BEEF-vdW gives W5Ag (#65) (under biaxial strain of +1% in the (001) plane) a cell volume per atom of 16.7 Å³/atom.
HSE12s predicts that D03 Fe3Ga has a cell volume per atom of 13.2 Å³/atom. As measured, Fe3Ga (Pm-3m) has a volume of 12.45 Å³/atom (diffraction).
PET-OMat-S+D3(BJ) (machine-learned potential) gives PbSi7C8 (#160) a cell volume per atom of 11.1 Å³/atom.
PET-OMAD-S (machine-learned potential) predicts that Nb2AuB2 (Cmmm) has a cell volume per atom of 12.6 Å³/atom.
r2SCAN+SOC predicts that Au2In (Cmc21) has a cell volume per atom of 19.9 Å³/atom.
r2SCAN+D3(BJ) predicts that Cl (chlorine) (#64) (at 4 gigapascals) has a cell volume per atom of 21.5 Å³/atom. Measurements on Cl (Cmce) at ambient pressure find a volume of 27.89 Å³/atom (55 K, diffraction).
DFT-LDA gives Ca3Se2Te (#164) (at 2 gigapascals) a cell volume per atom of 25.3 Å³/atom.
HSE predicts that ordered In0.5Ga0.5N (#156) (at 1.5 gigapascals) has a cell volume per atom of 13.3 Å³/atom.
GGA-PBEsol predicts that In2Ga4NP4As (P1) (+1% biaxial strain in the (100) plane) has a cell volume per atom of 20.6 Å³/atom.
DFT-LDA predicts that TiMo3 (#123) has a cell volume per atom of 14.9 Å³/atom.
r2SCAN+D3(BJ) predicts that N (nitrogen) (#15) (at 2 gigapascals) has a cell volume per atom of 15.7 Å³/atom.
HSE gives AuSnBi (F-43m) a cell volume per atom of 27.1 Å³/atom.
N12 predicts that SnSi2 (#156) (under biaxial strain of +2.4% in the (0001) plane) has a cell volume per atom of 24.8 Å³/atom.
GGA-PBEsol gives SrLaO4 (Cm) (+2.25% biaxial strain in the (100) plane) a cell volume per atom of 16.1 Å³/atom.
r²SCAN gives Sc2TiN3 (I4/mmm) a cell volume per atom of 10.7 Å³/atom.
DFT-LDA predicts that CuAgGa2Br8 (#5) has a cell volume per atom of 28.0 Å³/atom.
HSE gives Hf2TaNbSiGe (#15) a cell volume per atom of 18.0 Å³/atom.
r²SCAN predicts that double perovskite Ba2MgMoO6 has a cell volume per atom of 13.3 Å³/atom.
optB88-vdW gives BaSrLaCa3 (#139) a cell volume per atom of 42.4 Å³/atom.
HSE gives Ba2N2Br (#15) (under uniaxial strain of -0.8% in the [100] direction) a cell volume per atom of 25.1 Å³/atom.
PET-MAD-S 1.6 (machine-learned potential) predicts that In5GaAsPSb4 (Cm) has a cell volume per atom of 31.1 Å³/atom.
r²SCAN predicts that Zr3TiN (#221) has a cell volume per atom of 18.2 Å³/atom.
HSE predicts that ordered GaP0.8As0.2 (#160) has a cell volume per atom of 20.9 Å³/atom.
SevenNet-0 (machine-learned potential) predicts that CaHOF (#31) has a cell volume per atom of 12.6 Å³/atom.